According to B1WC, BaZnO2 in Cmcm has a calculated minimum direct band gap of 3.601 eV.
At the EV93 level, CN in Pnnm (+1.6% biaxial strain in the (010) plane) shows a calculated minimum direct band gap of 4.211 eV.
At the DD-r²SCANH level, AlB<sub>2</sub>N<sub>2</sub>P in I-4m2, #119 (at p = 10 GPa) shows a calculated minimum direct band gap of 2.401 eV.
According to HSE06+D3, B<sub>2</sub>BrI<sub>5</sub> in Pm, #6 (at p = 2 GPa) has a calculated minimum direct band gap of 3.489 eV.
According to mBEEF, AgAu<sub>3</sub>Br<sub>3</sub>I in Cm, #8 has a calculated minimum direct band gap of 2.978 eV.
According to HSE06, the Ta-Pt-Al compound TaPtAl in F-43m, #216 (-1.2% uniaxial strain parallel to [110]) has a calculated minimum direct band gap of 1.037 eV.
In the lab, MgZnO2 (alloy, P63mc) shows a band gap of 4.5 eV (film). According to r²SCAN0, MgZnO2 in R3m has a calculated minimum direct band gap of 4.453 eV.
According to HSE03, tetragonal Rb2BaPtO4 in No. 119 (with the lattice vectors of K2BaPtO4) (remark: doubtful) has a calculated minimum direct band gap of 0.411 eV.
According to AM05, InNbO4 in P2/c has a calculated minimum direct band gap of 3.398 eV.
According to SCAN0, YScAlN3 in P3m1 (+0.8% uniaxial strain along [1-100]) has a calculated minimum direct band gap of 3.645 eV.
According to PBEsol, CaGeTe2 in R-3m (at 4 GPa) has a calculated minimum direct band gap of 1.458 eV.
According to HSE06, Tl<sub>2</sub>BiOF<sub>5</sub> in I4mm, #107 (with the lattice vectors of Cs<sub>2</sub>BiOF<sub>5</sub>) has a calculated minimum direct band gap of 3.901 eV.
According to HISS, ZrPbO<sub>4</sub> (zirconium lead oxide) in I4<sub>1</sub>/a, #88 has a calculated minimum direct band gap of 3.738 eV.
According to HSE06, InGa<sub>3</sub>P<sub>3</sub>As in R3m, #160 has a calculated minimum direct band gap of 1.154 eV.
At the revTPSS level, Li<sub>3</sub>PSe<sub>4</sub> (lithium tetraselenophosphate) in P-43m, #215 shows a calculated minimum direct band gap of 2.376 eV.
According to r2SCAN, Ga<sub>2</sub>Al<sub>2</sub>As<sub>3</sub>Sb in Cmm2, #35 (+3% axial strain along [010] at fixed cross-section) has a calculated minimum direct band gap of 0.631 eV.
According to LDA+SOC, Rb<sub>2</sub>SnH<sub>6</sub> (rubidium tin hydride) in Fm-3m, #225 has a calculated minimum direct band gap of 1.450 eV.
According to HSE06, InGaPAs in P3m1, #156 (-1.6% biaxial strain parallel to (10-10)) has a calculated minimum direct band gap of 0.825 eV, an energy difference ΔE with respect to the unstrained lattice of 5.826 meV/atom and an average in-plane stress (tensile positive) of -2.436 GPa.
At the optB86b-vdW level, TiAs2O6F2 in P-3m1 (on the lattice of HfAs2O6F2) shows a calculated minimum direct band gap of 2.323 eV.
At the HSE06 level, Ca<sub>2</sub>SnGeS<sub>4</sub> in P2/m, #10 (with the lattice vectors of Ca<sub>2</sub>SnGeSe<sub>4</sub>) shows a calculated minimum direct band gap of 1.911 eV.
According to PBEsol+D3, RbZnP (rubidium zinc phosphide) in P6<sub>3</sub>/mmc, #194 has a calculated minimum direct band gap of 0.670 eV.
At the PBEsol level, CsAlSeS in Ama2, #40 shows a calculated minimum direct band gap of 3.104 eV.
According to PBEsol, LiAgZnSiSe<sub>4</sub> in I-4, #82 has a calculated minimum direct band gap of 1.236 eV.
At the HSE06 level, RbPbIrH<sub>6</sub> (rubidium lead iridium hydride) in P3m1, #156 shows a calculated minimum direct band gap of 3.142 eV.
According to PBEsol, MgCdZn<sub>2</sub>Se<sub>2</sub>S<sub>2</sub> in C2, #5 (-2.25% biaxial strain parallel to (001)) has a calculated minimum direct band gap of 1.638 eV.
According to LDA, TlGaSSe in P6<sub>3</sub>mc, #186 (remark: doubtful: the gap is so narrow that the bands may be crossed or inverted) has a calculated minimum direct band gap of 0.064 eV.
At the evGW@r²SCAN level, MgZn<sub>5</sub>S<sub>6</sub> (magnesium zinc sulfide) in P3m1, #156 shows a calculated minimum direct band gap of 4.204 eV.
Experiment gives unstrained SiO2 (P42/mnm) an optical gap of 8.75 eV (single crystal, 290 K, optical absorption threshold). At the HSE12s level, moganite (silica) (+1.5% biaxial strain parallel to (100)) (remark: doubtful) shows a calculated minimum direct band gap of 8.221 eV, an energy difference ΔE with respect to the unstrained lattice of 0.848 meV/atom and an average in-plane stress (tensile positive) of 0.821 GPa.
When unstrained Ga0.25Al0.75As (alloy, F-43m) is measured, the smallest direct gap is 2.42 eV (300 K, Schottky barrier photoresponse). At the HSE06 level, GaAl3As4 in P-43m (-1.5% biaxial strain in the (001) plane) shows a calculated minimum direct band gap of 2.004 eV.
Measurements on SrHfO3 (Pnma) find a band gap of 6.1 eV (film, spectroscopic ellipsometry). According to r²SCAN-L, SrHfO3 in Cmcm (+1.5% biaxial strain in the (001) plane) has a calculated minimum direct band gap of 3.448 eV.
At the r²SCAN0 level, YSbO<sub>3</sub> in R3m, #160 (at p = 1.5 GPa) shows a calculated minimum direct band gap of 5.788 eV.
At the M06 level, Al<sub>2</sub>CO (aluminum monoxycarbide) in R-3m, #166 shows a calculated minimum direct band gap of 2.679 eV.